First-principles data

BaPdAs (P-6m2) by r2SCAN -> density of states within about 0.2 eV of the Fermi level 0.568 states/eV per atom, mean Fermi velocity 4.856 10⁵ m/s
Co4Mn3Fe (Im-3m) by PBEsol+SOC -> density of states within about 0.2 eV of the Fermi level 0.740 states/eV per atom, largest spin moment on one atom 2.819 μB, largest orbital moment on one atom, in size 0.054 μB
MnP-type NiSi by PBEsol (remark: doubtful) -> density of states within about 0.2 eV of the Fermi level 0.239 states/eV per atom
Ti4AuIn3 (P4/mmm) by LDA -> density of states within about 0.2 eV of the Fermi level 0.913 states/eV per atom
HfTaGa (Ima2) by r²SCAN-L -> density of states within about 0.2 eV of the Fermi level 0.380 states/eV per atom
ZrAgSn (F-43m) by r2SCAN -> density of states within about 0.2 eV of the Fermi level 0.602 states/eV per atom, mean Fermi velocity 4.726 10⁵ m/s, Drude plasma energy (mean over directions) 4.131 eV, resistivity times mean free path, ρλ (mean over directions) 14.38 10⁻¹⁶ Ω m²
BaY3 (P4/mmm) by HSE06 -> density of states within about 0.2 eV of the Fermi level 1.570 states/eV per atom, mean Fermi velocity 2.530 10⁵ m/s
Ni3Au2Bi (P-6m2) by LDA -> density of states within about 0.2 eV of the Fermi level 0.839 states/eV per atom
InAg (P63/mmc) by HSE06 -> density of states within about 0.2 eV of the Fermi level 0.402 states/eV per atom, mean Fermi velocity 11.37 10⁵ m/s
Ru7Al (P-6m2) by PBEsol -> density of states within about 0.2 eV of the Fermi level 0.774 states/eV per atom
Sn5Si2C (P3m1) by LDA -> density of states within about 0.2 eV of the Fermi level 0.244 states/eV per atom
Au5In (P-62m) by r²SCAN+SOC -> density of states within about 0.2 eV of the Fermi level 0.296 states/eV per atom
Y3AgAl3Ge2 (P-62m) by optB88-vdW -> density of states within about 0.2 eV of the Fermi level 0.462 states/eV per atom
TiTa2Ru (F-43m), 9 GPa by AM05 -> density of states within about 0.2 eV of the Fermi level 0.958 states/eV per atom, mean Fermi velocity 4.711 10⁵ m/s
Y2ZnGa (Amm2) by r²SCAN-L -> density of states within about 0.2 eV of the Fermi level 0.953 states/eV per atom, mean Fermi velocity 2.783 10⁵ m/s
ZrV3Ru4 (P4/mmm) by optB88-vdW -> density of states within about 0.2 eV of the Fermi level 1.113 states/eV per atom, spin polarisation near the Fermi level 32.45 %, largest spin moment on one atom 1.210 μB
beta-WB (Cmcm), under uniaxial strain of -0.5% in the [001] direction by HSE06 -> density of states within about 0.2 eV of the Fermi level 0.325 states/eV per atom, mean Fermi velocity 7.664 10⁵ m/s
HfGe (Cmcm) by r²SCAN-L -> density of states within about 0.2 eV of the Fermi level 0.373 states/eV per atom, energy relative to the Fm-3m structure 48.51 meV/atom
HfZrSe2Te2 (P-3m1), biaxial ε∥ = +0.5%, (0001) plane by optB88-vdW -> density of states within about 0.2 eV of the Fermi level 0.268 states/eV per atom, energy relative to the unstrained cell 0.461 meV/atom, mean in-plane stress, positive in tension 0.551 GPa
CrB-type TaB, under +3% shear between [100] and [010] by LDA -> density of states within about 0.2 eV of the Fermi level 0.214 states/eV per atom, mean Fermi velocity 6.475 10⁵ m/s
anti-NiAs-type NbN, 10 GPa by PBEsol -> density of states within about 0.2 eV of the Fermi level 0.196 states/eV per atom, mean Fermi velocity 4.958 10⁵ m/s, shear modulus (Hill average) 227.5 GPa, Young's modulus (Hill average) 570.2 GPa, elastic constant C11 675.6 GPa, elastic constant C12 264.0 GPa [observed: NbN (hexagonal epsilon-NbN, P63/mmc) at ambient pressure: shear modulus = 200.5 GPa (ceramic, 300 K, ultrasonic interferometry); NbN (hexagonal) at ambient pressure: Young's modulus = 480 GPa]
ScZrP2 (R-3m) by r²SCAN+SOC -> density of states within about 0.2 eV of the Fermi level 0.369 states/eV per atom, mean Fermi velocity 6.530 10⁵ m/s
Cu3Zn (Pmm2) by LDA -> density of states within about 0.2 eV of the Fermi level 0.258 states/eV per atom, mean Fermi velocity 10.03 10⁵ m/s
Ta2V2WMo (P4mm) by r²SCAN+rVV10 -> density of states within about 0.2 eV of the Fermi level 1.036 states/eV per atom
CoIr2Si6 (P-3m1) by LDA -> density of states within about 0.2 eV of the Fermi level 0.323 states/eV per atom
Mg2Sc6O (Fm-3m) by MS0 -> density of states within about 0.2 eV of the Fermi level 0.920 states/eV per atom
NbAgNi4 (F-43m) by HSE06 -> density of states within about 0.2 eV of the Fermi level 0.436 states/eV per atom, shear modulus (Hill average) 83.17 GPa, Young's modulus (Hill average) 220.3 GPa, elastic constant C11 306.0 GPa, elastic constant C12 161.0 GPa, elastic constant C44 91.14 GPa
trigonal BaSi2, biaxial ε∥ = -2.25%, (11-20) plane by HSE06 -> density of states within about 0.2 eV of the Fermi level 0.252 states/eV per atom, mean Fermi velocity 6.205 10⁵ m/s
Ca2O5I (C2) by HSE06 -> density of states within about 0.2 eV of the Fermi level 0.303 states/eV per atom
Zr2SSeTe2 (P3m1), biaxial ε∥ = -2%, (0001) plane by rVV10 -> density of states within about 0.2 eV of the Fermi level 0.271 states/eV per atom, energy relative to the unstrained cell 7.028 meV/atom, mean in-plane stress, positive in tension -1.958 GPa
LuCo3B2 (P6/mmm) by LDA -> density of states within about 0.2 eV of the Fermi level 0.539 states/eV per atom
Sc2CuSi2 (P4/mbm), same cell size and shape as Sc2AgSi2 by WC -> density of states within about 0.2 eV of the Fermi level 0.526 states/eV per atom